## cadmium telluride CdTe, biaxially strained by -1% in the (111) plane
hybrid DFT (HSE06) results
theoretical band gap: 1.53 eV
measured: unstrained CdTe (F-43m): band gap = 1.4 eV (298 K, direct)

## wolframite-type MgWO4 [P2/c]
hybrid DFT (HSE06) results
theoretical band gap: 4.86 eV
measured: band gap = 4.06 eV (wolframite, monoclinic)

## ZrRb$_{2}$ClI$_{4}$Br [I4mm, no. 107]
mBEEF results
theoretical band gap: 2.37 eV

## Ir-Rh-Pt compound IrRhPt$_{10}$ [I4/mmm, no. 139], at 1.5 GPa
DFT-PBEsol results
theoretical band gap: 0.00 eV

## Al$_{2}$B$_{6}$N$_{5}$P$_{3}$ [P3m1, no. 156]
hybrid DFT (HSE06) results
theoretical band gap: 1.01 eV

## ordered Ga$_{0.2}$Al$_{0.8}$N [Immm, no. 71]
GW (G₀W₀@r²SCAN) results
theoretical band gap: 4.90 eV

## GaOF [R3m, no. 160], at 6 GPa
r²SCAN+D3(BJ) results
theoretical band gap: 4.29 eV

## Cd4ZnS4Te [Imm2]
DFT (LDA) results
theoretical band gap: 0.33 eV